{"formula": "Lu₃Al₅O₁₂ garnet", "xc": "PBE0", "calculated minimum direct band gap [eV]": 7.39, "bandgap calculated with spin–orbit coupling (SOC) [eV]": 7.37, "density ρ [g/cm^3]": 6.71, "energy above the lowest-energy combination of other phases [meV atom⁻¹]": -27, "measured": "band gap = 7.0 eV (garnet), optical gap = 7.28 eV (8 K, host exciton peak), density = 6.67 g/cm³ (garnet)"}
{"formula": "Cs2InGaTe4", "sg": "C2/c", "xc": "HSE06", "calculated minimum direct band gap [eV]": 2.26}
{"formula": "Lu2Si2O7", "sg": "P41212", "xc": "HSE06", "calculated minimum direct band gap [eV]": 7.14, "measured": "Lu2Si2O7 (C2/m): optical gap = 7.15 eV (10 K, exciton peak in synchrotron VUV luminescence excitation)"}
{"formula": "ordered Cd₀.₅Zn₀.₅S", "sg": "P4̄m2", "xc": "HSE06", "calculated minimum direct band gap [eV]": 2.54}
{"formula": "ordered NbI₂.₅Br₀.₅", "sg": "Pmmn", "xc": "HSE06", "calculated minimum direct band gap [eV]": 1.35, "bandgap calculated with spin–orbit coupling (SOC) [eV]": 1.19}
{"formula": "InAl3As4", "sg": "P-43m", "xc": "HSE06", "calculated minimum direct band gap [eV]": 2.17, "bandgap calculated with spin–orbit coupling (SOC) [eV]": 2.04}
{"formula": "LiMgH₃", "sg": "Pnma", "xc": "HSE06", "calculated minimum direct band gap [eV]": 4.88, "density ρ [g/cm^3]": 1.23, "energy above the lowest-energy combination of other phases [meV atom⁻¹]": 28}
{"formula": "Ga₄Ge₃SiSe₄", "sg": "P3̄m1", "xc": "HSE06", "calculated minimum direct band gap [eV]": 1.33, "bandgap calculated with spin–orbit coupling (SOC) [eV]": 1.27}
{"formula": "SiCF₈", "sg": "P4̄3m", "xc": "HSE06", "calculated minimum direct band gap [eV]": 10.55}
{"formula": "Li₂SrGeS₄", "sg": "I4̄2m", "xc": "HSE06", "calculated minimum direct band gap [eV]": 3.24, "density ρ [g/cm^3]": 2.99, "energy above the lowest-energy combination of other phases [meV atom⁻¹]": -30, "measured": "band gap = 3.75 eV (powder, optical absorption edge), density = 3.027 g/cm³ (tetragonal, calculated from X-ray cell)"}
{"formula": "PbBi4Ta2O11Te", "sg": "Ima2", "xc": "HSE06", "calculated minimum direct band gap [eV]": 1.95}
{"formula": "ZnAs2", "sg": "P21/c", "xc": "HSE06", "calculated minimum direct band gap [eV]": 0.92, "bandgap calculated with spin–orbit coupling (SOC) [eV]": 0.90, "measured": "band gap = 0.92 eV, band gap = 1.05 eV (monoclinic, exciton optical spectroscopy)"}
{"formula": "Li₂HgSnTe₄", "sg": "I4̄2m", "xc": "HSE06+D3", "calculated minimum direct band gap [eV]": 1.36, "density ρ [g/cm^3]": 5.76}
{"formula": "Ag₂PdO₃", "sg": "R3c", "xc": "HSE06", "calculated minimum direct band gap [eV]": 1.68}
{"formula": "V₂O₅", "sg": "P2₁/c", "xc": "r2SCAN+U", "calculated minimum direct band gap [eV]": 2.19, "measured": "V2O5 (Pmmn): smallest direct gap = 2.3 eV (powder, diffuse reflectance)"}
{"formula": "LiGaSn₂N₄", "sg": "I4̄2m", "xc": "HSE06", "calculated minimum direct band gap [eV]": 1.93, "density ρ [g/cm^3]": 5.88, "energy above the lowest-energy combination of other phases [meV atom⁻¹]": 99}